Crystal  Symmetry  Method  Result  lab value
YAG (YAG)  Ia$\bar{3}$d  r2SCAN meta-GGA  enthalpy of formation -3.58 eV/atom  formation enthalpy = -7177 kJ/mol, or -3.719 eV/atom (298 K, calorimetry)
MgHg4Te5  I-4m2  r2SCAN meta-GGA  enthalpy of formation -0.37 eV/atom  -
Ti3B2  P4/mbm  DFT (PBEsol)  magnetic moment per atom 0.00 μB per atom  -
hexagonal aluminum monoselenide  P6$_{3}$/mmc  r²SCAN+rVV10  sliding barrier ΔE$_{slide}$ 1.11 meV/Å²; energy barrier for interlayer sliding at the more resistant gap if two exist 1.11 meV/Å²  -